{"formula": "perovskite NdRhO3", "sg": "Pnma", "xc": "DFT (r2SCAN)", "crystal elongation from the Wulff construction": 1.01, "degree of flatness of the equilibrium particle shape": 1.03, "mean surface energy of the equilibrium morphology [J/m2]": 1.70, "5 nm particle formation energy [eV atom⁻¹]": -2.190, "Wulff shape sphericity Ψ": 0.94}
{"formula": "Ba2BiNbO6", "sg": "Fm-3m", "xc": "DFT (r2SCAN)", "E_f [eV atom⁻¹]": -2.69}
{"formula": "Si(110) covered with 3 atomic planes of ZnSe and topped with Ti", "xc": "Our DFT code (LDA)", "electron barrier Φ_e [eV]": 0.835, "separation work [J/m2]": 1.26}
{"formula": "MoC/HfO2 (2.2 nm)/SiO2 (0.5 nm) with 1 C and 2 N in the oxygen plane", "xc": "PBEsol interface line-up with HSE06 oxide band edges", "effective work function [eV]": 4.51}
{"formula": "LaNi4Zn", "sg": "F-43m", "xc": "DFT (r2SCAN)", "V/N [Å3/atom]": 14.3}
{"formula": "γ-CuTi-type ZrAg (001)", "xc": "DFT-PBE", "WF [eV]": 4.22}
{"formula": "Tl2Tc3Se6", "sg": "C2/c", "xc": "hybrid DFT (HSE06)", "calculated VBM–CBM gap [eV]": 1.35}
{"formula": "as-grown Ge:Ga (Ga concentration 10^20.12 cm⁻³, growth at 800 °C)", "xc": "HSE (25% exact exchange in Si, 33% in Ge) defect energies in mass action", "log10 hole carrier concentration (cm-3)": 20.12, "supersaturation of the dopant [eV]": -0.361}
{"formula": "Cr2N", "sg": "P-31m", "case": "compare: mixture", "xc": "RPBE against the same mixture", "RPBE formation energy with respect to the mixture of competing phases [meV/atom]": -27}
{"formula": "YNi4In (100)", "sg": "F-43m", "case": "treated as non-magnetic", "xc": "r2SCAN+rVV10", "WF [eV]": 3.24}
{"formula": "La2IrAu", "sg": "Fm-3m", "case": "(211) surface", "xc": "r2SCAN+rVV10", "surface formation energy [J/m2]": 1.03}
{"formula": "Nd2RhGe6", "sg": "Amm2", "case": "(001) surface", "xc": "PET-MAD, on a structure that it relaxed and DFT didn't", "carbon adatom adsorption energy E_ad predicted by an ML potential on its own relaxed structure [eV]": 2.39}
{"formula": "Mo3N2S6", "sg": "Amm2", "xc": "r2SCAN+D4", "net magnetization [μB/atom]": 0.00}
{"formula": "BaCaSe2", "sg": "R-3m", "xc": "r2SCAN+rVV10", "E_f [eV atom⁻¹]": -2.33}
{"formula": "NaLiMgS2", "sg": "P3m1", "xc": "hybrid DFT (HSE06)", "E_f [eV atom⁻¹]": -1.45}
{"formula": "TiPdPt2", "sg": "P4/nmm", "case": "(102) surface", "xc": "DFT (r2SCAN)", "surface formation energy [J/m2]": 2.01}
{"formula": "yttrium oxytelluride (Y2O2Te)", "sg": "I4/mmm", "xc": "r2SCAN+rVV10", "net magnetization [μB/atom]": 0.00}
{"formula": "AlGaAs2 on GaAs at −1% strain, cation first", "xc": "VASP (LAK)", "remark": "positive if it keeps its carrier in the second material", "valence band offset (VBO) [eV]": 0.321, "CB offset [eV]": 0.0143}
{"formula": "CuAcO2", "sg": "R-3m", "xc": "hybrid DFT (HSE06)", "calculated VBM–CBM gap [eV]": 3.87}
{"formula": "Si, doped with 10^17.3 cm⁻³ Be and 10^16 cm⁻³ P, grown at 1100 °C with 10^−4 bar of hydrogen, annealed at 600 °C", "xc": "Our DFT code (r2SCAN)", "log10 hole carrier concentration (cm-3)": 17.22, "log10 of the solubility limit in cm⁻³": 16.89, "supersaturation of the dopant [eV]": 0.100}
{"formula": "ZnInAlO4", "sg": "P2/m", "xc": "a hybrid's calculation of manganese's light (HSE06 ΔSCF on r2SCAN+U's structure, scaled to measurement)", "E(²E) of Mn⁴⁺ [eV]": 1.94}
{"formula": "TiHCl", "sg": "R-3m", "xc": "r2SCAN+rVV10", "energy cost of exfoliation per unit area (ΔE_exf) [meV/Å²]": 18.6}
{"formula": "niobium dioxide bromide (NbO2Br)", "sg": "P2_1/m", "case": "gap: HSE06", "xc": "the Bethe-Salpeter equation (on r2SCAN's bands)", "S_1 exciton binding energy (BSE) [eV]": 0.378, "energy separation from S_1 to the first bright excitonic state [meV]": 0.000, "total oscillator strength density of the lowest-lying bright exciton [per nm³]": 0.40, "lowest bright exciton oscillator strength for optimally polarised light [per nm³]": 1.2, "ΔE_ST [meV]": 24.3}
{"formula": "ZrNiH (111)", "sg": "Cmcm", "case": "treated as non-magnetic", "xc": "r2SCAN+rVV10", "surface formation energy [J/m2]": 1.98}